Calculated properties

| formula | space group | case | method | remark | B_0 [GPa] | experimental value |
|---|---|---|---|---|---|---|
| CrMnO4 | Cmmm | - | MACE-MPA-0 (machine-learned potential) | - | 206 | - |
| ordered Mg0.5Zn0.5GeO3 | R3 | - | MACE-MPA-0+D3(BJ) (machine-learned potential) | - | 172 | - |
| MoWCo4 | F-43m | - | EAM (force field) | - | 196 | - |
| iridium | - | - | revTPSS | - | 392 | bulk modulus 355 GPa |
| zinc-blende SiGe | F-43m | at 4 GPa | PW91 | - | 87 | - |
| ScZnGe | P-62m | - | vdW-DF-C09 | - | 91 | - |
| ordered Mg0.75Zn0.25Se | Pm-3m | - | SevenNet-l3i5 (machine-learned potential) | - | 67 | - |
| K2CrO4 | Cmcm | - | PBEsol | - | 30 | K2CrO4 (Pnma): bulk modulus 26 GPa |
| ScTaO4 | I-4m2 | - | MACE-MPA-0 (machine-learned potential) | - | 165 | - |
| MgNb2O6 | P21/c | - | SevenNet-0+D3(BJ) (machine-learned potential) | - | 133 | - |
| Sc2SeTe2 | R-3m | - | rev-vdW-DF2 | - | 32 | - |
| Mg2CdBiCl3 | P4/mmm | - | PET-OMAD-S (machine-learned potential) | - | 41 | - |
| ordered Sc0.5In0.5ZrN2 | Cmmm | - | PET-OMat-S (machine-learned potential) | - | 202 | - |
| PdPtNi2O4 | C2/m | - | MACE-MPA-0 (machine-learned potential) | - | 133 | - |
| ordered Hf0.5Zr0.5TaO4 | Pm | - | MACE-MPA-0 (machine-learned potential) | - | 185 | - |
| hexagonal diamond elemental silicon | P6_3/mmc | - | PBEsol | - | 94 | Si (Fd-3m): bulk modulus 99.2 GPa |
| Zr3S2Se4 | C2/m | - | MACE-MPA-0+D3(BJ) (machine-learned potential) | - | 37 | - |
| PtPd2NiGe4 | Pm | - | PET-OMat-S (machine-learned potential) | - | 125 | - |
| ordered W0.25Mo0.75S2 | Pmm2 | - | PBE+D3(BJ) | - | 63 | - |
| barium aluminum niobate | Fm-3m | - | PBE | - | 159 | - |
| YLu2F9 | P-3m1 | - | PBEsol | - | 90 | - |
| LiAg3Cl4 | P-43m | - | PET-OMat-S (machine-learned potential) | - | 27 | - |
| NiCu2Al | Cmmm | - | EAM (force field) | doubtful: it relaxed to a cell whose proportions differ from the given one's by over 8% | 75 | - |
| metallic rhodium | - | - | PBE | - | 261 | bulk modulus 266.5 GPa (300 K) |